| Crystal | Space group | System | experiment | Theory | Remark | Average volume per atom [Å^3/atom] |
|---|---|---|---|---|---|---|
| scandium titanium carbide Sc2TiC2 | C2/c | - | - | r2SCAN+SOC | - | 14.4 |
| silver silicide Ag5Si | Amm2 | - | - | HSE12 | - | 17.1 |
| Al4In2P3Sb3 | P3m1 | -2% (11-20) biaxial strain | - | MACE-MPA-0 (machine-learned potential) | - | 26.1 |
| VGaF6 | R-3 | +1.5% biaxial strain in the (0001) plane | - | HSE06 | - | 13.1 |
| BaCaZn2Ge2 | P-3m1 | - | - | BEEF-vdW | - | 25.4 |
| B3 beryllium telluride | - | +2.4% (110) biaxial strain | - | vdW-DF3-opt1 | - | 23.1 |
| SnSSe | I2_12_12_1 | - | - | PBEsol | - | 29.0 |
| ruthenium aluminum phosphide Ru2AlP | P4/mmm | - | - | r2SCAN | - | 12.7 |
| intermetallic AlPt3 | Pm-3m | - | - | r2SCAN+D3(BJ) | - | 14.5 |
| hafnium tin oxide Hf2Sn2O | P-3m1 | - | - | LDA | - | 18.7 |
| intermetallic ZrRuAg2 | I4/mmm | - | - | HSE06 | - | 16.9 |
| VPbO2 | R-3m | - | - | PBEsol | - | 14.2 |
| intermetallic Mo2IrZn | P4/mmm | - | - | r2SCAN | - | 14.6 |
| BaPdGe3 | I4mm | -2% uniaxial strain along [110] | - | MS0 | - | 21.3 |
| intermetallic BaIr2Cu | R3m | - | - | r2SCAN | - | 22.7 |
| calcium magnesium fluoride Ca3MgF8 | Immm | - | - | PBEsol | - | 14.4 |
| TaTi2Ge2Si4 | C222 | - | - | revTPSS | - | 14.3 |
| In2AsP | Cm | - | - | r2SCAN+D3(BJ) | - | 26.7 |
| GeTe | Cmcm | - | GeTe (Fm-3m): volume 27.27 Å³/atom (diffraction) | SCAN+rVV10 | - | 30.3 |
| B2Al4N5As | P3m1 | - | - | PET-OMAD-S (machine-learned potential) | - | 10.8 |
| intermetallic V2W3 | R-3m | - | - | MACE-MPA-0 (machine-learned potential) | - | 15.1 |
| mercury lead iodide HgPb2I4 | C2/m | - | - | HSE06 | - | 56.8 |
| Zr3Ir6Fe2Co | C2/m | - | - | BEEF-vdW | - | 15.3 |
| SnGeSeTe | R3m | +3% (0001) biaxial strain | - | BEEF-vdW | - | 30.8 |
| intermetallic Rh4IrPtCu6 | Cm | - | - | HSE06 | - | 13.1 |
| GeAlSbSe | P3m1 | - | - | rev-vdW-DF2 | - | 27.8 |
| calcium scandium sulfide Ca2ScS3 | P-3m1 | - | - | r2SCAN | - | 20.9 |
| SnZn2SiN4 | I-4 | - | - | LDA | - | 11.4 |
| BaSeBr | Immm | -3% uniaxial strain along [010] | - | PBEsol | - | 34.8 |
| Ga2Cu2Se3S | C2 | P = 2 GPa | - | HSE06 | - | 20.7 |
| Hg5SSe4 | I4/mmm | - | - | SevenNet-l3i5 (machine-learned potential) | - | 24.1 |
| KTl2InF4 | Pm | - | - | rev-vdW-DF2 | doubtful: it relaxed to a cell whose proportions differ from the given one's by over 8% | 21.3 |